DFT results

D88 Zr₅Si₃ / B3LYP / atomic volume: 19.7 Å^3/atom; vs observed: volume 18.71 Å³/atom (diffraction)
AlB2-type TaB₂ / r²SCAN, at 300 K with vibrations / atomic volume: 9.2 Å^3/atom; vs observed: volume 8.98 Å³/atom (diffraction)
CeCo₃B₂ (space group P6/mmm) / r²SCAN+D3 / atomic volume: 10.8 Å^3/atom; vs observed: volume 11.23 Å³/atom (diffraction)
Ti₂InC (space group P6₃/mmc) / B3LYP / atomic volume: 15.3 Å^3/atom